* Ca3AlO in Pm-3m, No. 221, -0.5% uniaxial strain along [110]: r2SCAN (remark: doubtful: the k-mesh, or the interpolation on it, may be too coarse) volume 22 Å³ per atom
* boron nitride in P-6m2, No. 187, at 4.5 GPa: rev-vdW-DF2 volume 8 Å³ per atom; vs experimental value: BN (F-43m) at ambient pressure: volume = 5.91 Å³/atom (diffraction)
* ZrAgGa in I4mm, No. 107: LDA volume 17 Å³ per atom
* Ca2SnSe2S in Imm2, +0.75% biaxial strain in the (001) plane: r2SCAN volume 26 Å³ per atom
* Sr2Zn4InGaGe2 in Amm2, No. 38: r2SCAN+SOC volume 21 Å³ per atom
* CdHg5Se2Te4 in Cm, No. 8, at 2 GPa: HSE06 volume 32 Å³ per atom
* BeCd3Te2Se2 in Cmm2, No. 35: PBEsol+D3(BJ) volume 27 Å³ per atom
* SnGe in C2/m, at 2 GPa: HSE06 volume 28 Å³ per atom
* BaSrAu4Ag2Zn4 in C2/m, No. 12: PET-OMat-S (machine-learned potential) volume 22 Å³ per atom
* LaIn2 in Fd-3m: optB88-vdW volume 28 Å³ per atom
* CuIn2PSe2 in I-4m2, No. 119, at 4 GPa: WC volume 24 Å³ per atom
* PtAg3 in Pm-3m, at 4 GPa: r2SCAN volume 16 Å³ per atom
* ZrMoTe4 in Pmmn, No. 59: rVV10 volume 29 Å³ per atom
* RbK2NaBr4 in P2/m, No. 10, -1.5% biaxial strain in the (001) plane: r2SCAN+D3(BJ)-ATM volume 34 Å³ per atom
* Ca4SnP in P4/mmm: LDA volume 29 Å³ per atom
* WRu3Si2 in P4/mmm, No. 123: optB86b-vdW volume 13 Å³ per atom
* Pb3Hg2SSe4 in R3m, No. 160: r2SCAN+SOC volume 34 Å³ per atom
* Al3ZnIn2 in P4/mmm, No. 123: HSE06 volume 20 Å³ per atom
* ScCuAu3Sn in R3m, No. 160: r2SCAN volume 18 Å³ per atom
* YKSTe in R3m: r2SCAN volume 31 Å³ per atom
* BaTiP2O8 in P-3m1, No. 164: r2SCAN+D3(BJ)-ATM volume 14 Å³ per atom
* YAgSe2 in P3m1, No. 156: PET-OMAD-S (machine-learned potential) volume 25 Å³ per atom
* Sr2In2O5 in P4/mmm, No. 123: PBEsol volume 15 Å³ per atom; vs experimental value: Sr2In2O5 (Ima2): volume = 15.46 Å³/atom (diffraction)
* W2RuPt in Cmmm: SOGGA11 volume 15 Å³ per atom